First-principles data

## Au5Sn in R32
PBEsol + spin-orbit coupling results
resistivity at 300 K (a): 16 μΩ cm
resistivity at 300 K (c): 19 μΩ cm

## intermetallic ErPdAl in P6̄2m, hexagonal
r²SCAN results
resistivity at 300 K (a): 43 μΩ cm
resistivity at 300 K (c): 19 μΩ cm

## Cu3SbSe4 in I-42m
PBEsol + spin-orbit coupling results
resistivity at 300 K (a): 54 μΩ cm
resistivity at 300 K (c): 83 μΩ cm

## intermetallic Ni₃Pt in I4/mmm, tetragonal
GGA-PBEsol results
resistivity at 300 K (a): 4.5 μΩ cm
resistivity at 300 K (c): 5.6 μΩ cm

## intermetallic Rb₂Hg₇ in P3̄m1, trigonal
r²SCAN results
resistivity at 300 K (a): 73 μΩ cm
resistivity at 300 K (c): 72 μΩ cm

## AlB2-type NbB₂ in P6/mmm, hexagonal
r²SCAN results
resistivity at 300 K (a): 10 μΩ cm
resistivity at 300 K (c): 9.9 μΩ cm
measured: resistivity 32 μΩ cm (300 K), resistivity 12 μΩ cm (C32, hexagonal)

## kotulskite (PdTe) in P6₃/mmc, hexagonal
r²SCAN results
resistivity at 300 K (a): 34 μΩ cm
resistivity at 300 K (c): 22 μΩ cm
measured: resistivity 61.7 μΩ cm (NiAs-type hexagonal, single crystal, 300 K, four-probe resistivity)

## FeB-type ZrGe
r²SCAN results
resistivity at 300 K (a): 29 μΩ cm
resistivity at 300 K (b): 27 μΩ cm
resistivity at 300 K (c): 25 μΩ cm
measured: resistivity 61.8 μΩ cm (298 K)

## ScHfN2 in P4/mmm
r²SCAN results
resistivity at 300 K (a): 10 μΩ cm
resistivity at 300 K (c): 9.6 μΩ cm

## yttrium ruthenium boride YRu₃B₂ in P6/mmm, hexagonal
r²SCAN results
resistivity at 300 K (a): 50 μΩ cm
resistivity at 300 K (c): 24 μΩ cm

## TmPtIn in P-62m
r²SCAN results
resistivity at 300 K (a): 62 μΩ cm
resistivity at 300 K (c): 23 μΩ cm

## rhenium nitride Re₃N in P6̄m2, hexagonal
r²SCAN results
resistivity at 300 K (a): 17 μΩ cm
resistivity at 300 K (c): 11 μΩ cm

## hafnium zirconium boride HfZr₂B₆ in P6/mmm, hexagonal
PBEsol + spin-orbit coupling results
resistivity at 300 K (a): 4.7 μΩ cm
resistivity at 300 K (c): 5.8 μΩ cm

## thulium nickel germanide TmNiGe₃ in Cmmm, orthorhombic
r²SCAN results
resistivity at 300 K (a): 20 μΩ cm
resistivity at 300 K (b): 93 μΩ cm
resistivity at 300 K (c): 25 μΩ cm

## Rh3Pb2Se2 in R-3m
r²SCAN results
resistivity at 300 K (a): 79 μΩ cm
resistivity at 300 K (c): 110 μΩ cm

## hafnium nickel silicide HfNi₂Si₂ in I4/mmm, tetragonal
PBEsol + spin-orbit coupling results
resistivity at 300 K (a): 15 μΩ cm
resistivity at 300 K (c): 8.6 μΩ cm

## intermetallic CoPt₂ in I4/mmm, tetragonal
GGA-PBEsol results
resistivity at 300 K (a): 3.8 μΩ cm
resistivity at 300 K (c): 5.0 μΩ cm

## Pd3Te2 in R32
PBEsol + spin-orbit coupling results
resistivity at 300 K (a): 16 μΩ cm
resistivity at 300 K (c): 17 μΩ cm

## intermetallic Sc₃Ru₂Pd in P4/mmm, tetragonal
r²SCAN results
resistivity at 300 K (a): 8.2 μΩ cm
resistivity at 300 K (c): 6.5 μΩ cm

## intermetallic Pt₂CuAl in P4/mmm, tetragonal
PBEsol + spin-orbit coupling results
resistivity at 300 K (a): 15 μΩ cm
resistivity at 300 K (c): 11 μΩ cm

## intermetallic Mg₂Pt in I4/mcm, tetragonal
PBEsol + spin-orbit coupling results
resistivity at 300 K (a): 8.3 μΩ cm
resistivity at 300 K (c): 13 μΩ cm

## Ti2Si in I4/mcm
r²SCAN results
resistivity at 300 K (a): 35 μΩ cm
resistivity at 300 K (c): 18 μΩ cm

## La7Ni16 in I-42m
r²SCAN results
resistivity at 300 K (a): 160 μΩ cm
resistivity at 300 K (c): 170 μΩ cm

## RhHf2N2 in I4/mmm
PBEsol + spin-orbit coupling results
resistivity at 300 K (a): 11 μΩ cm
resistivity at 300 K (c): 68 μΩ cm

## yttrium hafnium nitride YHf₂N₃ in P3̄m1, trigonal
PBEsol + spin-orbit coupling results
resistivity at 300 K (a): 13 μΩ cm
resistivity at 300 K (c): 13 μΩ cm

## NiZrBC in P4/nmm, tetragonal
r²SCAN results
resistivity at 300 K (a): 33 μΩ cm
resistivity at 300 K (c): 20 μΩ cm

## Hf in P63/mmc
PBEsol + spin-orbit coupling results
resistivity at 300 K (a): 43 μΩ cm
resistivity at 300 K (c): 73 μΩ cm
measured: Hf (hexagonal, P63/mmc): resistivity 32 μΩ cm (single crystal, in the basal plane, 273 K), resistivity 32.7 μΩ cm (single crystal, along c, 273 K)

## Ta2Ge in I4/mcm
r²SCAN results
resistivity at 300 K (a): 70 μΩ cm
resistivity at 300 K (c): 41 μΩ cm
measured: Ta2Ge (phase not stated): resistivity 330 μΩ cm (298 K)

## indium niobium sulfide InNbS₂ in P6̄m2, hexagonal
r²SCAN results
resistivity at 300 K (a): 73 μΩ cm
resistivity at 300 K (c): 67 μΩ cm

## brownmillerite AlMnCa₂O₅
GGA-PBEsol results
resistivity at 300 K (a): 1300 μΩ cm
resistivity at 300 K (b): 220 μΩ cm
resistivity at 300 K (c): 260 μΩ cm

## intermetallic Sc₃MgCu₂ in P4/mmm, tetragonal
r²SCAN results
resistivity at 300 K (a): 37 μΩ cm
resistivity at 300 K (c): 44 μΩ cm

## intermetallic LaCuAl₃ in I4mm, tetragonal
r²SCAN results
resistivity at 300 K (a): 13 μΩ cm
resistivity at 300 K (c): 20 μΩ cm